Simulation summary

orthorhombic MnO2 (manganese dioxide) (space group Pnnm) (at 4.5 gigapascals) was studied in BLYP+SOC, where its magnetic moment per atom equals 1.00 μB per atom.
Within PBEsol+SOC, rhombohedral AlNi2Co (space group R-3m) is found to have a magnetic moment per atom of 0.55 μB per atom.
Within LDA, hexagonal RuNiMo (space group P-6m2) (at the lattice parameters of MoNiCu) is found to have a magnetic moment per atom of 0.00 μB per atom.
Within PBEsol, monoclinic Gd2O3 (gadolinium oxide) (space group C2/m) (at the lattice parameters of In2O3) is found to have a magnetic moment per atom of 2.80 μB per atom.
rhombohedral CrPbF6 (space group R-3m) was studied in SOGGA11 (remark: doubtful: it relaxed to a cell whose proportions differ from the given one's by over 8%), where its magnetic moment per atom equals 0.25 μB per atom.
rhombohedral RhNaF6 (space group R-3) ((0001)-plane biaxial strain: -0.8%) was studied in r2SCAN, where its magnetic moment per atom equals 0.25 μB per atom.
Within HSE06, cubic Sn4Cr (space group Im-3m) (at the lattice parameters of CrAl4) is found to have a magnetic moment per atom of 0.48 μB per atom.
Within PBEsol+SOC, tetragonal FePdOTe (space group P4/nmm) (at 4.5 gigapascals) is found to have a magnetic moment per atom of 0.74 μB per atom.
Within HISS, cubic MgNiCoMn (space group F-43m) is found to have a magnetic moment per atom of 1.63 μB per atom.
Within r2SCAN, MoGa3 (space group Pm-3m) is found to have a magnetic moment per atom of 0.38 μB per atom.
orthorhombic Co3Ta (space group Fmmm) was studied in LDA (VWN), where its magnetic moment per atom equals 0.52 μB per atom.
cubic PbCo2Sc (space group Fm-3m) was studied in HSE03, where its magnetic moment per atom equals 0.79 μB per atom.
cubic Co3Cr (space group Pm-3m) (at the lattice parameters of CrPd3) was studied in optB86b-vdW, where its magnetic moment per atom equals 1.02 μB per atom.
rhombohedral Al3PdTi2 (space group R-3m) was studied in HSE12s, where its magnetic moment per atom equals 0.45 μB per atom.
Within PBEsol, PtPd3Mn4 (space group I4/mmm) (-2.4% uniaxial strain along [100]) is found to have a magnetic moment per atom of 0.00 μB per atom.
cubic Zn2NiHf (space group F-43m) (at the lattice parameters of HfPdZn2) was studied in TM, where its magnetic moment per atom equals 0.00 μB per atom.
tetragonal Pt4Co (space group I4/m) was studied in rVV10, where its magnetic moment per atom equals 0.63 μB per atom.
orthorhombic FeCu2SiSe4 (space group Fmm2) was studied in M06-SX, where its magnetic moment per atom equals 0.00 μB per atom.
Within vdW-DF-C09, orthorhombic VFeAg2S4 (space group Amm2) (remark: not the ground state) is found to have a magnetic moment per atom of 0.11 μB per atom.
Within r2SCAN+SOC, orthorhombic V3GeS8 (space group Immm) is found to have a magnetic moment per atom of 0.25 μB per atom.
In the lab, unstrained TaCo2Al (Fm-3m) shows a saturation moment per atom of 0.375 μB. TaCo2Al (space group Fm-3m) (-0.75% biaxial strain in the (001) plane) was studied in r2SCAN+rVV10, where its magnetic moment per atom equals 0.50 μB per atom.
Within TM, tetragonal SnRh2Cr (space group I4/mmm) (+2% uniaxial deformation along [110]) is found to have a magnetic moment per atom of 0.00 μB per atom.
monoclinic NiZn5O6 (space group C2/m) ([100]–[010] shear strain: +4.5%) was studied in r2SCAN+rVV10, where its magnetic moment per atom equals 0.17 μB per atom.
Within HISS, rhombohedral Co3Pt2 (space group R-3m) is found to have a magnetic moment per atom of 1.36 μB per atom.